Calculated properties

ScS (space group P63/mmc) by r²SCAN -> volume per atom 18.0 Å³/atom [experiment: ScS (Fm-3m): volume 17.23 Å³/atom (diffraction)]
MnSnTaS6 (space group P3m1) by LDA -> DOS near EF (about ±0.2 eV) 0.380 states/eV per atom, near-EF spin polarization -42.01 %, maximum local spin moment 2.714 μ_B
Ba2Y2O5 (space group C2/m) by GGA-PBEsol -> formation energy -3.16 eV per atom
Sr4OSe3 (space group P4/mmm) by GW (G0W0 from HSE06) -> computed lowest direct bandgap 3.616 eV
AlGeSe (space group R-3m) by HLE16 -> computed lowest direct bandgap 1.142 eV
SrZrF6 (space group Fm-3m) by DD-r2SCANH -> computed band gap 13.60 eV
WReS3Te (space group P3m1) by HSE06+D3(BJ) -> DOS near EF (about ±0.2 eV) 0.280 states/eV per atom
Ru3Al5 (space group P2/m) by HSE12s+SOC -> volume per atom 15.1 Å³/atom
Cs2ZrCl4Br2 (space group C2/m) by HSE -> volume per atom 35.1 Å³/atom
YTa2Rh3 (space group P4/mmm) by LDA -> computed band gap 0.00 eV
VTa4 (space group R-3m) by r²SCAN -> DOS near EF (about ±0.2 eV) 1.404 states/eV per atom, unscreened plasma energy averaged over polarisation directions 6.859 eV, unscreened plasma energy in the basal plane 6.789 eV, free-carrier plasma energy in the c direction 6.995 eV, orientationally averaged ρλ figure of merit 5.318 10⁻¹⁶ Ω m², basal-plane ρλ 5.372 10⁻¹⁶ Ω m²
In3P2 (space group P-3m1) by RPA@r2SCAN -> formation energy 0.04 eV per atom
BaAgZn2Ga (space group Imm2), P = 2 GPa by PET-OMAD-S (machine-learned potential) (remark: without LO-TO splitting) -> ω_max(Γ) 187 cm^-1
K4H3F (space group I4/mmm), P = 3 GPa by WC -> volume per atom 18.2 Å³/atom
ZrSiO4 (space group I41/amd) by vdW-DF2 -> computed lowest direct bandgap 4.763 eV
BSiPN4 (space group R3) by GGA-PBEsol -> elastic stiffness constant C13 110.1 GPa, elastic stiffness constant C33 356.9 GPa, elastic stiffness constant C44 36.57 GPa, VRH Poisson's ratio 0.320, longitudinal sound speed in the polycrystalline material 11.41 km s⁻¹, isotropic aggregate VS 5.868 km s⁻¹